Calculated properties

## B2 NiMn
DFT-PBEsol results
bulk modulus K: 179 GPa

## Ir4SiGe3 (space group Cm)
MACE-MPA-0 (machine-learned potential) results
bulk modulus K: 169 GPa

## Nb5C6 (space group P6_3/mcm)
PET-OMat-S (machine-learned potential) results
bulk modulus K: 235 GPa

## B2 YZn (space group Pm-3m)
DFT (r2SCAN) results
bulk modulus K: 66 GPa
lab value: bulk modulus 64.2 GPa (single crystal, from single-crystal elastic constants)